Pt2Si3 (space group P63/mmc) by r²SCAN → lattice parameter a 3.910 Å, c 12.02 Å, mass per unit volume 9.904 g/cm3, nearest-neighbor distance averaged over all atoms 2.463 Å, minimum first-shell distance around Si 2.420 Å, largest Si–ligand distance in the first coordination shell 2.738 Å; vs expt.: Pt2Si3 (P63/mmc): a = 3.841, c = 11.924 Å (film, X-ray diffraction)
tetragonal barium silver arsenide (BaAg2As2) (space group #139), uniaxial strain ∥ [001]: +0.8% by r²SCAN → lattice parameter a 4.558 Å, c 11.35 Å, mass per unit volume 7.086 g/cm3, nearest-neighbor distance averaged over all atoms 2.841 Å, minimum first-shell distance around Ba 3.479 Å, largest Ba–ligand distance in the first coordination shell 3.639 Å; vs expt.: unstrained BaAg2As2 (I4/mmm): a = 4.603, c = 10.867 Å (295 K, diffraction)
orthorhombic palladium monogermanide by r²SCAN → lattice parameter a 5.797 Å, cell parameter along the b axis 3.544 Å, c 6.282 Å, mass per unit volume 9.215 g/cm3, nearest-neighbor distance averaged over all atoms 2.495 Å, closest interatomic contact involving palladium 2.495 Å; vs expt.: a = 5.782, b = 3.481, c = 6.259 Å (on the paper's own axes)
orthorhombic tungsten molybdenum chromium carbide (W2Mo2CrC5) (space group #38), (001)-plane biaxial strain: -1.5% by r²SCAN → lattice parameter a 2.757 Å, cell parameter along the b axis 2.841 Å, c 25.07 Å, mass per unit volume 11.36 g/cm3, nearest-neighbor distance averaged over all atoms 2.142 Å, minimum first-shell distance around C 2.083 Å
trigonal hafnium zirconium vanadium nitride (Hf3Zr2VN6) (space group #156), (0001)-plane biaxial strain: -1% by r²SCAN → lattice parameter a 3.074 Å, c 16.30 Å, mass per unit volume 10.62 g/cm3, nearest-neighbor distance averaged over all atoms 2.221 Å, minimum first-shell distance around Hf 2.230 Å, largest Hf–ligand distance in the first coordination shell 2.263 Å
isoferroplatinum (FePt3), pressurized to 10 GPa by r²SCAN (remark: not the ground state) → lattice parameter a 3.843 Å, mass per unit volume 18.76 g/cm3, nearest-neighbor distance averaged over all atoms 2.717 Å, minimum first-shell distance around Pt 2.717 Å, largest Pt–ligand distance in the first coordination shell 2.717 Å, volume strain εV -3.632 %; vs expt.: FePt3 (cP4, Pm-3m) at ambient pressure: a = 3.9 Å; FePt3 (isoferroplatinum, Pm-3m) at ambient pressure: density 18.41 g/cm³ (calculated from X-ray cell)
orthorhombic Cu3In2Sn intermetallic (space group #38) by r²SCAN → lattice parameter a 4.210 Å, cell parameter along the b axis 4.224 Å, c 12.35 Å, mass per unit volume 8.153 g/cm3, nearest-neighbor distance averaged over all atoms 2.644 Å
monoclinic hafnium zirconium titanium selenide (HfZrTiSe6) (space group #8) by r2SCAN+rVV10 → lattice parameter a 19.23 Å, cell parameter along the b axis 3.704 Å, c 6.153 Å, mass per unit volume 5.995 g/cm3, nearest-neighbor distance averaged over all atoms 2.614 Å, angle β between the conventional lattice vectors a and c 90.06 deg
monoclinic AuCoIn6NiPd (space group #6), (001)-plane biaxial strain: -3% by r²SCAN → lattice parameter a 5.331 Å, cell parameter along the b axis 4.367 Å, c 8.081 Å, mass per unit volume 9.799 g/cm3, nearest-neighbor distance averaged over all atoms 2.652 Å, minimum first-shell distance around In 2.632 Å
rhombohedral strontium lutetium oxide (Sr3Lu4O9) (space group #146) by HSE → lattice parameter a 5.882 Å, c 24.87 Å, mass per unit volume 7.397 g/cm3, nearest-neighbor distance averaged over all atoms 2.241 Å
tetragonal Hf8NiCo3 intermetallic (space group #123) by r²SCAN → lattice parameter a 3.167 Å, c 21.29 Å, mass per unit volume 12.93 g/cm3, nearest-neighbor distance averaged over all atoms 2.754 Å, minimum first-shell distance around Hf 2.736 Å, largest Hf–ligand distance in the first coordination shell 3.217 Å
rhombohedral C8MoSi4Ti3 (space group #160), pressurized to 6 GPa by r²SCAN → lattice parameter a 3.132 Å, c 64.13 Å, mass per unit volume 4.096 g/cm3, nearest-neighbor distance averaged over all atoms 1.916 Å, minimum first-shell distance around Si 1.864 Å, largest Si–ligand distance in the first coordination shell 1.929 Å
orthorhombic lead tin zinc telluride (PbSn2ZnTe4) (space group #25), pressurized to 1.5 GPa by r²SCAN → lattice parameter a 4.359 Å, cell parameter along the b axis 6.269 Å, c 8.909 Å, mass per unit volume 6.960 g/cm3, nearest-neighbor distance averaged over all atoms 2.970 Å, minimum first-shell distance around Te 2.700 Å
tetragonal ordered Cd0.8Zn0.2Se (space group #82) by HSE → lattice parameter a 9.566 Å, c 6.057 Å, mass per unit volume 5.452 g/cm3, nearest-neighbor distance averaged over all atoms 2.566 Å
tetragonal barium titanium tin oxide (Ba2TiSnO6) (space group #123) by r²SCAN → lattice parameter a 4.074 Å, c 8.114 Å, mass per unit volume 6.624 g/cm3, nearest-neighbor distance averaged over all atoms 2.172 Å, minimum first-shell distance around Sn 2.037 Å, largest Sn–ligand distance in the first coordination shell 2.101 Å
tetragonal zirconium titanium platinum silicide (ZrTiPt2Si2) (space group #115) by HSE → lattice parameter a 4.220 Å, c 5.965 Å, mass per unit volume 9.150 g/cm3, nearest-neighbor distance averaged over all atoms 2.570 Å
orthorhombic AgAl3 intermetallic (space group #59) by r²SCAN → lattice parameter a 2.900 Å, cell parameter along the b axis 3.988 Å, c 11.17 Å, mass per unit volume 4.855 g/cm3, nearest-neighbor distance averaged over all atoms 2.762 Å
tetragonal ordered Mo0.5W0.5O3 (space group #99), uniaxial strain ∥ [110]: -1.6% by r²SCAN → lattice parameter a 5.249 Å, c 4.056 Å, mass per unit volume 5.584 g/cm3, nearest-neighbor distance averaged over all atoms 1.802 Å, minimum first-shell distance around Mo 1.704 Å, largest Mo–ligand distance in the first coordination shell 1.902 Å
triclinic Al2Ga2PSb3 (space group #1) by HSE → lattice parameter a 5.979 Å, cell parameter along the b axis 5.979 Å, c 7.308 Å, mass per unit volume 4.595 g/cm3, nearest-neighbor distance averaged over all atoms 2.495 Å
TiMo2Si3Ge3 (space group C2), +2.4% uniaxial strain along [010] by r²SCAN → lattice parameter a 4.767 Å, cell parameter along the b axis 8.435 Å, c 6.538 Å, mass per unit volume 6.846 g/cm3, nearest-neighbor distance averaged over all atoms 2.560 Å, minimum first-shell distance around Si 2.547 Å
σ-AlTa2, (001)-plane biaxial strain: -1.2% by r²SCAN → lattice parameter a 9.786 Å, c 5.238 Å, mass per unit volume 12.87 g/cm3, nearest-neighbor distance averaged over all atoms 2.641 Å, minimum first-shell distance around Ta 2.604 Å, largest Ta–ligand distance in the first coordination shell 3.274 Å; vs expt.: unstrained AlTa2 (Nb2Al type, P42/mnm): a = 9.828, c = 5.232 Å; unstrained AlTa2 (P42/mnm): density 12.774 g/cm³ (X-ray)
monoclinic ordered HfS0.5Te1.5 (space group #12), (100)-plane biaxial strain: +2% by r2SCAN+D3(BJ) → lattice parameter a 17.53 Å, cell parameter along the b axis 3.959 Å, c 13.65 Å, mass per unit volume 6.892 g/cm3, nearest-neighbor distance averaged over all atoms 2.705 Å, minimum first-shell distance around Hf 2.533 Å
rhombohedral magnesium iridium zinc oxide (Mg2IrZnO6) (space group #146) by r²SCAN → lattice parameter a 5.131 Å, c 13.75 Å, mass per unit volume 6.392 g/cm3, nearest-neighbor distance averaged over all atoms 1.964 Å, minimum first-shell distance around Ir 1.931 Å, largest Ir–ligand distance in the first coordination shell 1.969 Å
cubic ZrMn4In intermetallic (space group #216), parallel (FM) spin order by GGA-PBEsol → lattice parameter a 6.870 Å, mass per unit volume 8.721 g/cm3, nearest-neighbor distance averaged over all atoms 2.555 Å
monoclinic C18H12N2O2 (space group #5), pressurized to 2 GPa by r2SCAN+D3(BJ) → lattice parameter a 14.86 Å, cell parameter along the b axis 7.905 Å, c 5.043 Å, mass per unit volume 1.617 g/cm3, nearest-neighbor distance averaged over all atoms 1.161 Å, minimum first-shell distance around C 1.076 Å
C40 chromium disilicide (space group #180), (0001)-plane biaxial strain: +1.5% by HSE → lattice parameter a 4.412 Å, c 6.231 Å, mass per unit volume 5.130 g/cm3, nearest-neighbor distance averaged over all atoms 2.435 Å, minimum first-shell distance around Cr 2.437 Å, largest Cr–ligand distance in the first coordination shell 2.552 Å; vs expt.: unstrained CrSi2 (C40, P6222): density 4910 kg/m³; unstrained CrSi2 (hexagonal, P6222): a = 4.428, c = 6.363 Å
monoclinic Ag2Ba2GaPbZn4 (space group #5), uniaxial strain ∥ [010]: -2.4% by r²SCAN → lattice parameter a 6.802 Å, cell parameter along the b axis 10.29 Å, c 6.806 Å, mass per unit volume 7.176 g/cm3, nearest-neighbor distance averaged over all atoms 2.788 Å, minimum first-shell distance around Ga 2.488 Å
orthorhombic F2FeMoO3 (space group #63) by PBE+U → lattice parameter a 3.657 Å, cell parameter along the b axis 10.37 Å, c 9.934 Å
monoclinic Sc2O3 (scandium oxide) (space group #12) by r²SCAN → lattice parameter a 11.86 Å, cell parameter along the b axis 3.161 Å, c 6.777 Å, mass per unit volume 3.775 g/cm3, nearest-neighbor distance averaged over all atoms 2.039 Å, angle β between the conventional lattice vectors a and c 107.2 deg; vs expt.: Sc2O3 (body-centred cubic, Ia-3): density 3.864 g/cm³
CdZn2Te3 (space group P3m1) by GGA-PBEsol → lattice parameter a 4.384 Å, c 21.63 Å, mass per unit volume 5.774 g/cm3, nearest-neighbor distance averaged over all atoms 2.666 Å
tetragonal spinel O4V2Zn, (001)-plane biaxial strain: +2% by GGA-PBEsol → lattice parameter a 5.965 Å, c 8.189 Å, mass per unit volume 5.271 g/cm3, nearest-neighbor distance averaged over all atoms 1.968 Å, minimum first-shell distance around V 2.011 Å, largest V–ligand distance in the first coordination shell 2.011 Å; vs expt.: unstrained O4V2Zn (I41/amd): a = 5.953, c = 8.374 Å (1.8 K, neutron powder diffraction); unstrained O4V2Zn (spinel, Fd-3m): density 5.16 g/cm³ (X-ray density)
triclinic C10H6S2 (space group #2) by r2SCAN+D3(BJ) → lattice parameter a 5.721 Å, cell parameter along the b axis 7.578 Å, c 9.483 Å, mass per unit volume 1.581 g/cm3, nearest-neighbor distance averaged over all atoms 1.222 Å, minimum first-shell distance around H 1.078 Å